Experimentally, Co (Fm-3m) has a C12 of 160 GPa (298 K) and a C44 of 92 GPa (298 K). Experimentally, Co (cubic close-packed (fcc), nanocrystalline, Fm-3m) has an ordered moment of 1.8 μB (film, 21.6 nm, for Co, 300 K, SQUID magnetometry). GGA-PBE gives fcc Co an elastic stiffness coefficient c12 of 174.8 GPa, an elastic stiffness coefficient c44 of 146.1 GPa and a largest on-site spin moment of 1.643 μB.
r2SCAN meta-GGA gives Heusler MnNi₂Si an elastic stiffness coefficient c12 of 184.2 GPa, an elastic stiffness coefficient c44 of 92.20 GPa, a largest on-site spin moment of 3.685 μB and a Poisson's ratio (Hill) of 0.390.
Experiment gives Ni (Fm-3m) a C12 of 154.9 GPa (single crystal, 300 K), a C44 of 124.7 GPa (single crystal, 293 K, adiabatic), an ordered moment of 0.62 μB (for Ni, neutron scattering), a Poisson's ratio of 0.31 (polycrystal, 295 K), a longitudinal speed of sound of 5.79 km/s and a transverse speed of sound of 3000 m/s (298 K). GGA-PBE predicts that fcc Ni has an elastic stiffness coefficient c12 of 157.4 GPa, an elastic stiffness coefficient c44 of 129.4 GPa, a largest on-site spin moment of 0.640 μB, a Poisson's ratio (Hill) of 0.293, a vL (polycrystal) of 5.999 km/s and a S-wave velocity of the polycrystalline material of 3.245 km/s.
GGA-PBE gives TaRuC₂ (space group No. 123) an elastic stiffness coefficient c12 of 341.2 GPa, an elastic stiffness coefficient c13 of 147.2 GPa, an elastic stiffness coefficient c33 of 598.7 GPa, an elastic stiffness coefficient c44 of 76.32 GPa, a largest on-site spin moment of 0.397 μB and a Poisson's ratio (Hill) of 0.335.